crystal  symmetry  case  functional  remark  result  expt.
SrCaNBr  No. 164  -  PET-OMat-S (machine-learned potential)  -  average volume per atom 22.9 Å^3/atom  -
Li2MgGeSe3S  No. 1  -  r²SCAN  -  maximum phonon frequency at Γ (simulation cell) 377.0 1/cm; Li2MgGeS4–Li2MgGeSe4 mixing energy (I-4 endmembers as reference) 2.592 meV atom⁻¹  -
WInO4  No. 65  +3% biaxial strain in the (001) plane, other dimensions held  HSE06  without LO-TO splitting  highest-frequency Γ mode without LO–TO splitting 747 1/cm  -
Ni7Au  No. 225  -  EAM (force field)  -  isotropic shear modulus μ (Hill approximation) 69.46 GPa; VRH Young's modulus 183.2 GPa; elastic stiffness c11 221.7 GPa; elastic stiffness c12 141.9 GPa; elastic stiffness c44 100.6 GPa; Poisson's ratio (Hill) 0.319  -
NaSr2LaSe4  P2/m  -  PBEsol  -  lowest zone-center optical phonon frequency (negative if imaginary) 60.99 1/cm; ε_∞ (isotropic average) 5.878; long-wavelength index of refraction (isotropic average) 2.424  -
Ni  No. 223  -  HSE12  doubtful: the result may have an error that comes from the set-up or the analysis; without LO-TO splitting  highest-frequency Γ mode without LO–TO splitting 397 1/cm  -
InVSe2  No. 187  -  r²SCAN  -  E_form -0.67 eV/atom  -
Al2B6N5P3  No. 156  -4.5% biaxial strain in the (0001) plane  r²SCAN  without LO-TO splitting  highest-frequency Γ mode without LO–TO splitting 1084 1/cm  -
AlB2  P6/mmm  -  r2SCAN+D3(BJ)  -  average volume per atom 8.3 Å^3/atom  -
HgTl2PbBr4  No. 12  -  PBEsol  -  average volume per atom 32.4 Å^3/atom  -
Ca2RuIrGaSi  No. 25  +4.5% shear strain between [010] and [100]  HSE06  -  lowest zone-center optical phonon frequency (negative if imaginary) 128.6 1/cm  -
BaCa2SeO6  No. 148  +2% biaxial strain in the (0001) plane  optB88-vdW  without LO-TO splitting  highest-frequency Γ mode without LO–TO splitting 575 1/cm  -
CsKWO2F4  No. 8  -  HSE06  -  computed bandgap energy 4.58 eV  -
MgSiO3  No. 72  -  r²SCAN  -  lattice parameter along the a axis 9.487 Å; unit-cell parameter b 10.76 Å; cell length c 5.468 Å; mass density 2.390 g/cm3; mean nearest-neighbour (NN) spacing 1.682 Å; distance from silicon to the closest atom in its first coordination shell 1.614 Å  MgSiO3 (enstatite, Pbca): density 3.2 g/cm³ (approximate value)
GaS  No. 58  -  PBEsol  -  average volume per atom 19.9 Å^3/atom  GaS (P63/mmc): volume 21.57 Å³/atom (diffraction)
chalcopyrite AgTlSe2  I-42d  -  r2SCAN+SOC  doubtful: the gap is so narrow that the bands may be crossed or inverted  computed smallest direct gap 0.026 eV  -
CaNiGa2  No. 63  -  r²SCAN  -  E_form -0.53 eV/atom  -
YInGe2O7  C2  +2% biaxial strain in the (001) plane  r²SCAN  -  lowest zone-center optical phonon frequency (negative if imaginary) 96.53 1/cm; ε_∞ (isotropic average) 3.459; long-wavelength index of refraction (isotropic average) 1.860  -
SbPO4  No. 63  -  PBEsol  -  static ε_r 35.7  -
Cs2ScAlTe4  No. 5  +2% biaxial strain in the (001) plane  LDA  -  E_strain 2.542 meV atom⁻¹; average in-plane stress (σ_xx + σ_yy)/2 (tensile > 0) 0.534 GPa  -
Ba2SrCaBi2Br2  R3m  -  r²SCAN  doubtful  directionally averaged hole effective mass (harmonic mean) 3.206 m_e  -
Ni5BiTe2  No. 139  -  vdW-DF-cx  -  density of states within about 0.2 eV of the Fermi energy 0.736 states/eV per atom  -
MgCd4SeTe4  R3m  -  r²SCAN  -  E_form -0.69 eV/atom  -
LaIrAl  No. 189  -  PBEsol  -  elastic stiffness c33 177.1 GPa; elastic stiffness c44 47.87 GPa; Poisson's ratio (Hill) 0.356; longitudinal sound velocity v_l (polycrystalline) 4.023 km/s; v_t (polycrystal) 1.900 km/s; elastic-constant Debye temperature T_D 233.2 K  -